| formula | space group | case | functional | remark | result | measured |
|---|---|---|---|---|---|---|
| LaOF | R3̄m | at the lattice parameters of YOF | DFT-PBEsol | without LO-TO splitting | highest zone-center phonon frequency 541 cm⁻¹ | - |
| WMoS2Te2 | P-6m2 | - | r2SCAN+rVV10 | - | elastic constant C44 17.14 GPa | - |
| Pd₃Ag₃Sn₂ | Pmm2 | - | PET-OMat-S (machine-learned potential) | - | volume 17.7 Å³ per atom | - |
| Cs₂SeBr₆ | Fm3̄m | - | GW (G0W0 from PBE) | - | theoretical band gap 3.14 eV | - |
| scheelite-type NaO₄I | - | -3% (001) biaxial strain | DFT-PBE | without LO-TO splitting | highest zone-center phonon frequency 805 cm⁻¹ | unstrained NaO4I (I41/a): highest zone-centre phonon = 847.3 cm⁻¹ (powder, 293 K, Raman) |
| Zr2SiAs | Pmn21 | - | TPSS | doubtful: it includes the strain energy of another functional's geometry | formation energy -0.92 eV per atom | - |
| Ga₄SbAs₂P | P4̄2m | - | PET-OMAD-S+D3(BJ) (machine-learned potential) | - | lowest optical phonon at the zone centre (negative if imaginary) 64.31 cm⁻¹ | - |
| Ni₂InSn | Fm3̄m | - | PET-OMat-S (machine-learned potential) | - | longitudinal speed of sound in a polycrystal 3.976 km/s; transverse speed of sound in a polycrystal 1.623 km/s; elastic Debye temperature 218.1 K | - |
| cubic Laves phase MgZn₂ | - | - | DFT (r2SCAN) | - | lattice constant a 7.272 Å; density 5.357 g/cm³; mean distance to the nearest neighbour 2.719 Å; shortest distance from Zn to its first shell of neighbours 2.571 Å; longest distance from Zn to its first shell of neighbours 2.571 Å | MgZn2 (η', distorted Ni2In (B8_2) type, P21/m): density = 4.34 g/cm³ (density from lattice constants, precipitate in Al-Zn-Mg alloy, electron diffraction) |
| RbScCuN₂ | P4̄m2 | - | MACE-MPA-0 (machine-learned potential) | - | shear modulus (Hill average) 15.07 GPa; Young's modulus (Hill average) 41.39 GPa; elastic constant C11 80.77 GPa; elastic constant C12 75.06 GPa; elastic constant C13 22.49 GPa; elastic constant C33 93.05 GPa | - |
| MoRu | P-6m2 | - | DFT-PBEsol | - | lattice constant a 2.738 Å; lattice constant c 4.400 Å; density 11.45 g/cm³; mean distance to the nearest neighbour 2.709 Å | - |
| LaPd2Sb2 | P4/nmm | +1.12% shear strain between [110] and [001] | PET-OMAD-S (machine-learned potential) | doubtful: the cells may differ in a second way, such as a distortion that only some of them made, so their differences needn't come from the stated change | energy relative to the unstrained cell -0.690 meV/atom; shear stress 0.423 GPa | - |